{"formula": "tetragonal La2MnRh3Ge4 (lanthanum manganese rhodium germanide)", "sg": "#115", "xc": "r²SCAN", "Vzz at the La nucleus [×10²¹ V/m²]": -5.07, "La-site field-gradient asymmetry parameter": 0.16, "magnitude of CQ(La) [MHz]": 25.3, "highest-frequency La NQR line [MHz]": 5.40, "Vzz at the Mn nucleus [×10²¹ V/m²]": 0.51, "Mn-site field-gradient asymmetry parameter": 0.14}
{"formula": "hexagonal CrNb3S6 (chromium niobium sulfide)", "sg": "#182", "xc": "r²SCAN", "magnetic polarization J [T]": 0.20, "spin polarization P at the Fermi energy [%]": 88, "measured": "saturation moment per atom 0.27 μB (magnetometry)"}
{"formula": "TaRh2Au", "sg": "P4/mmm", "xc": "r²SCAN", "remark": "metallic, and in good metals electrons carry most of the heat", "ratio of bulk modulus to shear modulus": 2.12, "longitudinal sound velocity [km s⁻¹]": 5.15, "vt [km s⁻¹]": 2.77, "Debye sound velocity vD [km s⁻¹]": 3.09, "Debye temperature θD [K]": 371, "κ_min [W m⁻¹ K⁻¹]": 0.97}
{"formula": "tetragonal CoRh4Ir5 intermetallic", "sg": "#123", "xc": "r²SCAN", "3d-projected electron count per Co site in the occupied bands": 7.6, "occupied Co 3d band center relative to the Fermi level [eV]": -2.84, "4d-projected electron count per Rh site in the occupied bands": 8.1, "occupied Rh 4d band center relative to the Fermi level [eV]": -3.41, "5d-projected electron count per Ir site in the occupied bands": 7.9, "occupied Ir 5d band center relative to the Fermi level [eV]": -3.67}